Ba2 Cd1 (space group I4/mmm) was studied in PBEsol+SOC, where its mean atomic volume equals 43.6 Å³ per atom. Experiment gives Ba2 Cd1 (I4/mmm) a volume of 46.23 Å³/atom (diffraction).

Within MACE-MPA-0 (machine-learned potential), Ac1 La1 (space group P4/mmm) is found to have a mean atomic volume of 41.1 Å³ per atom.

Fe3Co6Ni2Pd4 (space group Cm) was studied in MACE-MPA-0 (machine-learned potential), where its mean atomic volume equals 12.6 Å³ per atom.

Within GGA-PBEsol, Cs4Ba2Cl4IBr3 (space group Amm2) is found to have a mean atomic volume of 45.3 Å³ per atom.

Within PET-OMAD-S (machine-learned potential), Ge1 Li1 Lu1 Pt1 (space group F-43m) is found to have a mean atomic volume of 16.4 Å³ per atom.

Within r²SCAN, Bi2 Ga1 Hf3 Zr3 (space group P-62m) is found to have a mean atomic volume of 22.3 Å³ per atom.

Sc2Co4MgZn (space group Amm2) was studied in GGA-PBEsol, where its mean atomic volume equals 13.2 Å³ per atom.

Cd3 Mg1 S2 Te2 (space group Cm) was studied in HSE06, where its mean atomic volume equals 29.3 Å³ per atom.